In the lab, BeAl2O4 (Pnma) shows a bulk modulus of 240 GPa (single crystal, aggregate average of measured single-crystal elastic constants). Calculations on BeAl2O4 [P63mc] with r²SCAN yield a compression modulus of 233 GPa.

With r²SCAN, we obtain for orthorhombic zirconium platinum antimonide ZrPtSb [Pnma, No. 62] a compression modulus of 145 GPa.